- calcium diiodide (CaI$_{2}$) (Pnnm), neutral H at an interstitial site ($\mathrm{H_{i}}$), 24-atom cell: HSE06 computed widest gap in the density of states around E$_{F}$ 2.230 eV, computed ε(lowest unoccupied) − ε(highest occupied) 2.230 eV, total spin magnetic moment of the cell 1 μ_B, largest local spin magnetic moment μ$_{spin}$ 0.255 μ_B [observed: undoped CaI2 (P-3m1): band gap 6.0 eV]
- ScLuAl2O6 (P-3m1): r2SCAN computed widest gap in the density of states around E$_{F}$ 4.639 eV, computed ε(lowest unoccupied) − ε(highest occupied) 4.639 eV
- NaH3SO5 (Cc): PBEsol computed widest gap in the density of states around E$_{F}$ 5.613 eV, computed ε(lowest unoccupied) − ε(highest occupied) 5.613 eV
- Ge$_{2}$N$_{4}$Si (Pm): HSE06+D3(BJ) computed widest gap in the density of states around E$_{F}$ 4.212 eV, computed ε(lowest unoccupied) − ε(highest occupied) 4.212 eV
- W3S4Se2 (Cm): optB88-vdW computed widest gap in the density of states around E$_{F}$ 0.864 eV, computed ε(lowest unoccupied) − ε(highest occupied) 0.864 eV
- CdSe$_{3}$Zn$_{2}$ (P3m1): HSE06 computed widest gap in the density of states around E$_{F}$ 1.764 eV, computed ε(lowest unoccupied) − ε(highest occupied) 1.764 eV
- ordered Hf$_{0.25}$Ti$_{0.75}$O$_{2}$ (Amm2): HSEsol computed widest gap in the density of states around E$_{F}$ 4.484 eV, computed ε(lowest unoccupied) − ε(highest occupied) 4.484 eV
- cubic barium metastannate, substitutional Sr impurity at the Ba site (SrBa), 1 in 8: PBEsol computed widest gap in the density of states around E$_{F}$ 0.367 eV, computed ε(lowest unoccupied) − ε(highest occupied) 0.367 eV [observed: undoped BaSnO3 (perovskite, Pm-3m): band gap 3.1 eV]
- 2H-carborundum (P6$_{3}$mc), substitutional P impurity at the Si site (PSi), 4.17% P: PBE computed widest gap in the density of states around E$_{F}$ 2.207 eV, computed ε(lowest unoccupied) − ε(highest occupied) 0.000 eV [observed: undoped SiC (2H, P63mc): band gap 3.2 eV]
- Cd5ZnSSe5 (Pm), neutral Se vacancy (site 4 of 5), 24-atom cell: HSE03 computed widest gap in the density of states around E$_{F}$ 1.309 eV, computed ε(lowest unoccupied) − ε(highest occupied) 1.309 eV
- GeO$_{6}$Si$_{2}$ (C2), neutral O vacancy (VO) (site 2 of 3), 36-atom cell: PBEsol computed widest gap in the density of states around E$_{F}$ 4.275 eV, computed ε(lowest unoccupied) − ε(highest occupied) 4.275 eV
- Ca$_{2}$CdI$_{2}$MgN$_{2}$ (Cmm2): PBEsol computed widest gap in the density of states around E$_{F}$ 0.660 eV, computed ε(lowest unoccupied) − ε(highest occupied) 0.660 eV
- C$_{5}$GeSi$_{6}$ (P31m), substitutional P impurity at the Si site (PSi) (site 3 of 3), 1 in 18: r2SCAN computed widest gap in the density of states around E$_{F}$ 0.961 eV, computed ε(lowest unoccupied) − ε(highest occupied) 0.000 eV
- MoSeTe, neutral Te-on-Se antisite defect (TeSe) in a sheet, 36-atom cell: HSE06@PBE computed widest gap in the density of states around E$_{F}$ 1.772 eV, computed ε(lowest unoccupied) − ε(highest occupied) 1.772 eV
- ordered GeSe$_{0.75}$Te$_{0.25}$, 2D sheet: HSE06 (remark: doubtful: the k-mesh, or the interpolation on it, may be too coarse) computed widest gap in the density of states around E$_{F}$ 1.270 eV, computed ε(lowest unoccupied) − ε(highest occupied) 1.270 eV
- La$_{2}$O$_{7}$Pt$_{2}$ (Fd$\bar{3}$m), substitutional Bi impurity at the La site (BiLa), 1 in 8: rev-vdW-DF2 computed widest gap in the density of states around E$_{F}$ 0.789 eV, computed ε(lowest unoccupied) − ε(highest occupied) 0.789 eV
- ditantalum pentoxide (Ta$_{2}$O$_{5}$) (Pbam): PBE0@PBE computed widest gap in the density of states around E$_{F}$ 5.542 eV, computed ε(lowest unoccupied) − ε(highest occupied) 5.542 eV [observed: Ta2O5 (phase not stated): band gap 3.9 eV]
- Al$_{2}$LaO$_{6}$Y (R32): HSE06@PBE computed widest gap in the density of states around E$_{F}$ 6.678 eV, computed ε(lowest unoccupied) − ε(highest occupied) 6.678 eV
- SnSi7C8 (Pm): PBE+D3 computed widest gap in the density of states around E$_{F}$ 1.508 eV, computed ε(lowest unoccupied) − ε(highest occupied) 1.508 eV
- AlCl3, Ge_Al defect in a sheet, with 25% germanium: HSE06+D3(BJ) computed widest gap in the density of states around E$_{F}$ 3.694 eV, computed ε(lowest unoccupied) − ε(highest occupied) 1.037 eV, total spin magnetic moment of the cell 1 μ_B, largest local spin magnetic moment μ$_{spin}$ 0.291 μ_B
- ordered Mg$_{0.75}$Zn$_{0.25}$O (Pm$\bar{3}$m), substitutional N impurity at the O site (NO) (next to 4 Mg and 2 Zn), 12.5% N: HSE06 computed widest gap in the density of states around E$_{F}$ 1.955 eV, computed ε(lowest unoccupied) − ε(highest occupied) 0.000 eV, total spin magnetic moment of the cell 0.994 μ_B, largest local spin magnetic moment μ$_{spin}$ 0.448 μ_B
- LaO$_{6}$Y$_{3}$ (P3m1), substitutional Ca impurity at the Y site (CaY) (site 1 of 3), 1 in 12: r2SCAN computed widest gap in the density of states around E$_{F}$ 4.503 eV, computed ε(lowest unoccupied) − ε(highest occupied) 0.082 eV
- Ga3AlO6 (Cm): revPBE+D3(BJ) computed widest gap in the density of states around E$_{F}$ 2.838 eV, computed ε(lowest unoccupied) − ε(highest occupied) 2.838 eV [observed: Al0.5Ga1.5O3 (alloy, monoclinic beta, C2/m): band gap 5.15 eV (film, XPS energy loss onset)]
- anatase-type zirconium(IV) oxide (I4$_{1}$/amd), substitutional N impurity at the O site (NO), 1 in 20: PBEsol computed widest gap in the density of states around E$_{F}$ 2.462 eV, computed ε(lowest unoccupied) − ε(highest occupied) 0.629 eV [observed: undoped ZrO2 (phase not stated): band gap 5.8 eV (indirect)]
- BiSbTe$_{2}$ (P3m1), substitutional In impurity at the Sb site (InSb) (site 3 of 3), 1 in 9: PBE computed widest gap in the density of states around E$_{F}$ 0.224 eV, computed ε(lowest unoccupied) − ε(highest occupied) 0.224 eV
- ordered ZnS$_{0.5}$Se$_{0.5}$ (C222), neutral Se vacancy (VSe), under +0.75% of biaxial strain in the (110) plane ({100} on the underlying cubic axes), 32-atom cell: rSCAN computed widest gap in the density of states around E$_{F}$ 1.987 eV, computed ε(lowest unoccupied) − ε(highest occupied) 1.987 eV
- rutile manganous fluoride (P4$_{2}$/mnm), substitutional Fe impurity at the Mn site (FeMn), 1 in 8: PBEsol+U (remark: doubtful) computed widest gap in the density of states around E$_{F}$ 1.961 eV [observed: undoped MnF2 (rutile, P42/mnm): band gap 9.0 eV]
- ordered Hf$_{0.75}$Zr$_{0.25}$O$_{2}$ (Pmm2), substitutional vanadium impurity at the Hf site (site 1 of 2), 1 in 6: B3LYP (remark: doubtful) computed widest gap in the density of states around E$_{F}$ 3.048 eV, total spin magnetic moment of the cell 1 μ_B
- AsSb$_{3}$Se$_{3}$ (R3m), substitutional S impurity at the As site (SAs), 1 in 4: r2SCANh (remark: doubtful) computed widest gap in the density of states around E$_{F}$ 1.020 eV
- ordered MgTe$_{0.25}$Se$_{0.75}$ (P$\bar{4}$3m): r2SCAN0 computed widest gap in the density of states around E$_{F}$ 4.006 eV, computed ε(lowest unoccupied) − ε(highest occupied) 4.006 eV
- ordered Hf$_{0.5}$Ti$_{0.5}$O$_{2}$ (Cm), substitutional N impurity at the O site (NO) (next to 1 Hf and 2 Ti), 12.5% N: vdW-DF2 computed widest gap in the density of states around E$_{F}$ 1.567 eV, computed ε(lowest unoccupied) − ε(highest occupied) 0.510 eV [observed: Hf0.5Ti0.5O2 (orthorhombic, Pbcn): optical gap 3.42 eV (film, annealed, indirect allowed transition, XPS Hf:Ti 0.38:0.62, optical absorption)]
- C$_{2}$SiTi (P3m1), substitutional Al impurity at the Ti site (AlTi), 1 in 9: rSCAN computed widest gap in the density of states around E$_{F}$ 1.433 eV, computed ε(lowest unoccupied) − ε(highest occupied) 0.000 eV